CsCl-type TiFe
functional: PET-OMat-S (machine-learned potential)
mean atomic volume: 12.9 Å^3/atom
observed: volume 13.18 Å³/atom (diffraction)

RuCo3Si4 [R3], -1% biaxial strain in the (0001) plane
functional: PBE
mean atomic volume: 11.4 Å^3/atom

WFe2B3 [C2/m]
functional: SevenNet-l3i5 (machine-learned potential)
mean atomic volume: 8.9 Å^3/atom

rutile hafnium oxide
functional: PBE
mean atomic volume: 12.7 Å^3/atom
observed: HfO2 (P21/c): volume 11.53 Å³/atom (diffraction)

SnSiO4 [P21]
functional: MACE-MPA-0 (machine-learned potential)
mean atomic volume: 18.4 Å^3/atom

Zr2CS MAX phase [P63/mmc]
functional: PET-OMAD-S (machine-learned potential)
mean atomic volume: 15.0 Å^3/atom
observed: volume 15.12 Å³/atom (diffraction)

MgZn3O4 [Amm2, no. 38], ε_[010] = -2%, uniaxial
functional: CHGNet 0.3.0 (machine-learned potential)
mean atomic volume: 12.8 Å^3/atom

Mn2Pt3Ni3 [P63/mmc, no. 194]
functional: PBE
mean atomic volume: 13.4 Å^3/atom

In4AlAs5 [I-4m2, no. 119]
functional: PBE+D3
mean atomic volume: 27.9 Å^3/atom

beta-silicon nitride
functional: MACE-MPA-0 (machine-learned potential)
mean atomic volume: 10.6 Å^3/atom
observed: volume 10.40 Å³/atom (295 K, diffraction)

BiSbTe3 [C2, no. 5]
functional: PBEsol
mean atomic volume: 32.3 Å^3/atom

Ru8CuAl7 [I4/mmm]
functional: PET-OMat-S (machine-learned potential)
mean atomic volume: 13.5 Å^3/atom

Cu2TaNbS6 [Pmc21, no. 26]
functional: rev-vdW-DF2
mean atomic volume: 19.5 Å^3/atom

HoFe5Al7 [Imm2, no. 44]
functional: PBE
mean atomic volume: 14.4 Å^3/atom

NbSi7C8 [P3m1, no. 156], -1.5% biaxial strain parallel to (0001)
functional: PET-MAD-S 1.6 (machine-learned potential)
mean atomic volume: 10.6 Å^3/atom

body-centered cubic titanium
functional: PBEsol
mean atomic volume: 16.5 Å^3/atom
observed: volume 17.68 Å³/atom (298 K, diffraction)